DFT results

We ran SevenNet-l3i5 (machine-learned potential) on cubic MgScCu$_{4}$ [F-43m] and found that its average volume per atom is 14.7 Å³ per atom.
We ran HSE on rhombohedral ZnHg$_{3}$Se$_{4}$ [R3m] and found that its calculated E$_{g}$ (direct) is 0.205 eV.
We ran GGA-PBEsol on monoclinic Ag$_{2}$CrInO$_{4}$ [C2/m] (remark: not the ground state; doubtful: the gap is so narrow that the bands may be inverted) and found that its hole effective mass m$_{h}$* harmonically averaged over directions is 3.988 mₑ.
When In4Ga2P3As3 [P3m1] (at 3 GPa) is calculated with HSE (remark: without LO-TO splitting), the highest-frequency Γ mode without LO–TO splitting is 386 cm⁻¹.
When triclinic Cu$_{2}$GaBTeSe$_{3}$ [P1] is calculated with GGA-PBEsol (remark: doubtful), the static k value is 13.4.
When tetragonal YZnSi [I4$_{1}$md] (in the LaZnSi lattice) is calculated with GGA-PBEsol, the density of electronic states g(E) within roughly 0.2 eV on either side of the Fermi level is 0.446 states/eV per atom, the directionally averaged bare plasma frequency is 3.941 eV, the Drude ħω_p (ab-plane component) is 3.947 eV, the Drude ħω_p (c-axis component) is 3.927 eV, the direction-averaged ρλ is 17.82 10⁻¹⁶ Ω m² and the ρλ perpendicular to the c-axis is 17.64 10⁻¹⁶ Ω m².
When orthorhombic Si$_{2}$CN$_{4}$ [Aea2] (+0.75% [001]/[100] shear strain) is calculated with LDA, the ΔE vs. the undeformed cell is 0.194 meV per atom and the shearing stress (τ) is 0.613 GPa.
We ran r²SCAN on tetragonal KHI$_{2}$ [I4/mcm] and found that its conduction-band effective mass is 0.77 mₑ.
When tetragonal K$_{2}$YbCl$_{4}$ [I4/mmm] is calculated with PET-OMat-S (machine-learned potential), the formation energy from the elements is -2.01 eV/atom.
We ran GGA-PBEsol on trigonal Mg$_{3}$HgO$_{4}$ [P3m1] and found that its elastic stiffness constant C$_{11}$ is 152.0 GPa, its elastic stiffness constant C$_{12}$ is 88.02 GPa, its elastic stiffness constant C$_{13}$ is 79.59 GPa and its elastic stiffness constant C$_{33}$ is 210.6 GPa.
When Fr4Na4Te3Se [I4mm] (+3% uniaxial strain along [110]) is calculated with r²SCAN, the ΔE vs. the undeformed cell is 2.452 meV per atom and the applied uniaxial stress (σ > 0 for tension) is 0.659 GPa.
We ran r²SCAN on orthorhombic Ba$_{4}$ZnCd [Cmmm] (biaxial ε$_{∥}$ = -4.5%, (001) plane) and found that its softest optical mode frequency at q = 0 (negative if unstable) is 25.39 cm⁻¹.
When rhombohedral Pb$_{3}$HgSe$_{2}$Te$_{2}$ [R-3m] is calculated with PET-OMAD-S (machine-learned potential), the softest optical mode frequency at q = 0 (negative if unstable) is 35.93 cm⁻¹.
When tetragonal ZrTa$_{3}$Si$_{4}$Te$_{4}$ [I4mm] (biaxial ε$_{∥}$ = -1.2%, (001) plane) is calculated with rVV10, the average volume per atom is 21.8 Å³ per atom.
When Ag4Zn2Si2Se3S5 [P1] is calculated with evGW@r2SCAN, the calculated bandgap energy is 2.86 eV.
When tetragonal OsGa$_{3}$ [P4$_{2}$/mnm] (biaxial ε$_{∥}$ = +2.4%, (001) plane) is calculated with GGA-PBEsol, the average volume per atom is 18.0 Å³ per atom.
We ran PET-OMAD-S (machine-learned potential) on Zr3Rh2In3 [P-62m] and found that its formation energy from the elements is -0.63 eV/atom.
When tetragonal Sr$_{2}$PdCuN [P4/mmm] is calculated with GGA-PBEsol, the average volume per atom is 20.1 Å³ per atom.
When tetragonal Ti$_{4}$Zn$_{3}$Hg [I4/mmm] is calculated with r²SCAN, the calculated density is 7.528 g/cc, the average distance from each atom to its closest neighbor is 2.837 Å, the a is 5.700 Å, the lattice parameter c is 7.988 Å and the average distance from the Zn site to its 12 nearest neighbors is 2.841 Å.
When hexagonal KInSi [P-6m2] is calculated with LDA (remark: doubtful: it includes the strain energy of another functional's geometry), the formation energy from the elements is -0.04 eV/atom.
We ran HSE on triclinic CaHgIn$_{2}$F$_{10}$ [P-1] and found that its calculated bandgap energy is 4.59 eV.
We ran SevenNet-0 (machine-learned potential) on Cu2CdTiSTe3 [Cm] and found that its modulus of rigidity (Hill average) is 10.44 GPa, its VRH-averaged elastic modulus E is 29.00 GPa, its isotropic Poisson ratio (VRH) is 0.389, its longitudinal acoustic velocity (polycrystalline average) is 3.280 km s⁻¹, its speed of sound (shear waves, polycrystal) is 1.399 km s⁻¹ and its Debye temperature from elastic constants is 156.3 K.
When orthorhombic Al$_{2}$PTaO$_{8}$ [Cmmm] is calculated with GGA-PBEsol, the hole effective mass m$_{h}$* harmonically averaged over directions is 1.839 mₑ, the modulus of rigidity (Hill average) is 145.9 GPa, the VRH-averaged elastic modulus E is 363.3 GPa, the isotropic Poisson ratio (VRH) is 0.245 and the longitudinal acoustic velocity (polycrystalline average) is 8.526 km s⁻¹.
We ran optB86b-vdW+U on rhombohedral AgErS$_{2}$ [R-3m] (in the KErS$_{2}$ lattice) and found that its net magnetic moment μ is 0.75 Bohr magnetons per atom.
When orthorhombic TaNbMo$_{8}$ [Cmmm] (biaxial ε$_{∥}$ = +1%, (001) plane) is calculated with r²SCAN, the ΔE vs. the undeformed cell is 3.551 meV per atom and the average in-plane stress (σ$_{xx}$ + σ$_{yy}$)/2 (tensile > 0) is 3.607 GPa.
We ran HSE on tetragonal MgCu$_{2}$Ga [P4/mmm] (remark: without LO-TO splitting) and found that its highest-frequency Γ mode without LO–TO splitting is 287 cm⁻¹.
When TiPtAl5 [P4/mmm] is calculated with GGA-PBEsol, the elastic stiffness constant C$_{33}$ is 186.4 GPa, the elastic stiffness constant C$_{44}$ is 58.88 GPa, the isotropic Poisson ratio (VRH) is 0.299, the longitudinal acoustic velocity (polycrystalline average) is 5.959 km s⁻¹, the speed of sound (shear waves, polycrystal) is 3.191 km s⁻¹ and the Debye temperature from elastic constants is 419.0 K.
When rhombohedral Mg$_{5}$C [R-3m] is calculated with optPBE-vdW, the calculated bandgap energy is 0.00 eV.
We ran r²SCAN on wurtzite BeO [P63mc] (+4.5% shear strain between [1-100] and [11-20]) and found that its calculated E$_{g}$ (direct) is 8.433 eV. In the lab, unstrained BeO (wurtzite, P63mc) shows a band gap of 10.6 eV.
We ran HSE06+D3(BJ) on monoclinic Sb$_{2}$SSe$_{2}$ [C2/m] and found that its formation energy from the elements is -0.27 eV/atom.
When Lu2Ti2O7 [C2/m] (+1.5% uniaxial strain along [001]) is calculated with r²SCAN (remark: without LO-TO splitting), the highest-frequency Γ mode without LO–TO splitting is 852 cm⁻¹.
We ran r²SCAN on TeO3 [P6322] and found that its softest optical mode frequency at q = 0 (negative if unstable) is 224.1 cm⁻¹, its directionally averaged lattice thermal conductivity κ$_{L}$ at 300 K is 46.09 W/m-K, its lattice contribution to the thermal conductivity normal to the c axis at 300 K is 33.23 W/m-K, its κ$_{L}$,c(300 K) is 71.83 W/m-K and its average lattice thermal conductivity of the isotopically pure crystal at 300 K is 48.06 W/m-K.